Computed values

According to PBE, Au$_3$Ga (Pm$\bar{3}$m) has a formation energy per atom of -0.1 eV per atom.
At the r2SCAN level, Pd$_3$AuCu$_4$ (Pmm2) (remark: doubtful: it includes the strain energy of another functional's geometry) shows a formation energy per atom of -0.1 eV per atom.
At the MACE-MPA-0 (machine-learned potential) level, Ti$_4$IrPd$_3$ (P4/mmm) shows a formation energy per atom of -0.6 eV per atom.
Experimentally, BiF3 (Pnma) has a formation enthalpy of -899.6 kJ/mol (solution calorimetry). At the PBEsol level, BiF$_3$ (Pnma) shows a formation energy per atom of -2.4 eV per atom.
At the PBEsol level, GeCO$_4$ (F$\bar{4}$3m) (remark: doubtful: it includes the strain energy of another functional's geometry) shows a formation energy per atom of -1.0 eV per atom.
At the PBE level, Ga3O4 (Fd-3m) shows a formation energy per atom of -1.6 eV per atom.
According to PBEsol, GaAl$_2$BN$_4$ (Cm) has a formation energy per atom of -1.0 eV per atom.
According to PBE, ordered WZrSe$_{3.5}$Te$_{0.5}$ (P3m1) (remark: doubtful: it includes the strain energy of another functional's geometry) has a formation energy per atom of -0.8 eV per atom.
According to PBE, Cs$_3$NbO$_8$ (I$\bar{4}$2m) has a formation energy per atom of -1.4 eV per atom.
At the PBE+U level, PbFe$_4$O$_7$ (C2/c) shows a formation energy per atom of -1.6 eV per atom.
According to optB86b-vdW, Fe$_3$Co$_2$Pt (P$\bar{3}$m1) (remark: doubtful: it includes the strain energy of another functional's geometry) has a formation energy per atom of 0.0 eV per atom.
According to MS2, TaNbO$_5$ (P2/m) has a formation energy per atom of -2.7 eV per atom.
According to AM05, B2 W$_{0.5}$Mo$_{0.5}$ (starting from the CsCl-type structure) has a formation energy per atom of 0.0 eV per atom.
At the TPSS level, Hf$_2$SnO$_6$ (P$\bar{3}$m1) (remark: doubtful: it includes the strain energy of another functional's geometry) shows a formation energy per atom of -2.9 eV per atom.
According to SCAN, TiNbN$_2$ (Imma) (remark: doubtful: it includes the strain energy of another functional's geometry) has a formation energy per atom of -1.5 eV per atom.
According to WC, Cu$_2$Ta$_2$P$_3$Cl$_3$ (Amm2) has a formation energy per atom of -0.5 eV per atom.